When SrCa₂N₂ (Pbcn) is calculated with r²SCAN+U, the K0 is 70 GPa. We ran r²SCAN on BaSb₂O₆ (P3̄1m) and found that its K0 is 96 GPa. We ran r²SCAN on ReNi23Si8 (P4/mmm) and found that its K0 is 241 GPa. We ran r²SCAN+rVV10 on CaAuAlF₁₀ (P3) and found that its K0 is 7 GPa. We ran r²SCAN+rVV10 on LiSr₁₀Au₃O₁₅ (Cm) and found that its K0 is 90 GPa. When B7AsO12 (P31) is calculated with r²SCAN, the K0 is 42 GPa. When PbCuZn₇Co₁₅S₃₂ (R3m) is calculated with r²SCAN, the K0 is 112 GPa. We ran r²SCAN+rVV10 on HgCd₅Te₆ (P31m) and found that its K0 is 42 GPa. When LiZr₂Zn₃ (R3̄m) is calculated with r²SCAN, the K0 is 92 GPa. When CaZr₂O₄ (Cmcm) is calculated with r²SCAN, the K0 is 162 GPa. When CsLaTaNbO7 (Cm) is calculated with r²SCAN, the K0 is 74 GPa. We ran r²SCAN+rVV10 on GaV₄Te₄Se₄ (F4̄3m) and found that its K0 is 56 GPa. When Sr₅Y₂O₈ (Cmcm) is calculated with r²SCAN+rVV10, the K0 is 107 GPa. We ran r²SCAN on Ba₃TiO₅ (P4/mmm) and found that its K0 is 104 GPa. When NaLiAl₃SbTe₄ (P1) is calculated with r²SCAN+rVV10, the K0 is 35 GPa. We ran r²SCAN+rVV10 on Sm₆Ge₃Se₁₄ (P3) and found that its K0 is 63 GPa. We ran r²SCAN+rVV10 on Sc₃Hg₂N₂ (R3̄m) and found that its K0 is 123 GPa. When Mn₃Fe₃SiBP (P6̄) is calculated with r²SCAN, the K0 is 182 GPa. We ran r²SCAN on Ni₄B₃ (C222₁) and found that its K0 is 263 GPa. We ran r²SCAN+U on olivine-type CaMnGeO₄ and found that its K0 is 107 GPa. When Ca₇La₄Ge₆ (C2/m) is calculated with r²SCAN, the K0 is 45 GPa. We ran r²SCAN+rVV10 on Ge₅Te₂ (P3̄m1) and found that its K0 is 56 GPa. When Hf₉Si₈N₁₆ (P6₃/mcm) is calculated with r²SCAN, the K0 is 176 GPa. We ran r²SCAN on alpha-rhombohedral B and found that its K0 is 215 GPa. As measured, B (alpha-B, rhombohedral, R-3m) has a bulk modulus of 224 GPa (single crystal, single-crystal XRD under pressure). We ran r²SCAN on KAcN2H2 (R-3m) and found that its K0 is 50 GPa. We ran r²SCAN on MnAg5In2 (Pmm2) and found that its K0 is 91 GPa. When Li₃Al₃SbAsTe₂Br₂ (Pmm2) is calculated with r²SCAN+rVV10, the K0 is 35 GPa. When Sc₂CoRu₂Si (Cmcm) is calculated with PBEsol, the K0 is 184 GPa. We ran r²SCAN on Cs₄Rb₁₀Si₄Te₃F₂₄ (R3̄m) and found that its K0 is 16 GPa. When Rb2Zr4O3N3 (P3m1) is calculated with r²SCAN, the K0 is 140 GPa. We ran r²SCAN+rVV10 on LaOs₂B₂ (P6₂22) and found that its K0 is 197 GPa. When Nd₂CuInS₅ (Pnma) is calculated with r²SCAN, the K0 is 87 GPa.